DFT results

We ran MACE-MPA-0 (machine-learned potential) on CaCdV₂O₇ (space group C2, No. 5) and found that its atomic volume is 15.2 Å³ per atom.
We ran PET-OMAD-S (machine-learned potential) on Pt₃B₂ (space group R-3c, No. 167) and found that its atomic volume is 12.1 Å³ per atom.
When ZrTi3Mo4Ge4 (space group Pm) is calculated with PET-OMat-S (machine-learned potential), the atomic volume is 16.4 Å³ per atom.
When Eu₂CN₂Cl₂ (space group C2/m, No. 12) is calculated with PET-OMat-S (machine-learned potential), the atomic volume is 20.9 Å³ per atom. Experiment gives Eu2CN2Cl2 (C2/m) a volume of 20.79 Å³/atom (diffraction).
We ran PET-OMAD-S (machine-learned potential) on WRh₃ (space group P6₃/mmc, No. 194) and found that its atomic volume is 13.9 Å³ per atom. Experiment gives it a volume of 14.00 Å³/atom (diffraction).
We ran PET-OMAD-S (machine-learned potential) on Rb₂K₂AuBr₂Cl (space group P2/m, No. 10) and found that its atomic volume is 36.8 Å³ per atom.
When hexagonal TaSi₂ is calculated with DFT-PBEsol, the atomic volume is 14.3 Å³ per atom. In experiments on it, the volume is 14.47 Å³/atom (diffraction).
We ran PET-OMat-S (machine-learned potential) on Ca₈CuNi₃ (space group Pm, No. 6) and found that its atomic volume is 28.9 Å³ per atom.
We ran DFT-r2SCAN on MgMo₂Si₂ (space group P4/mbm, No. 127) and found that its atomic volume is 14.5 Å³ per atom.
When Bi3SbAsSe2 (space group P-1) is calculated with DFT-PBEsol, the atomic volume is 29.6 Å³ per atom.
When Sc2BiTe (space group C2/m) is calculated with DFT-PBEsol, the atomic volume is 25.3 Å³ per atom.
We ran DFT-PBEsol on Mg₂ZrTiO₆ (space group R3, No. 146) and found that its atomic volume is 10.8 Å³ per atom.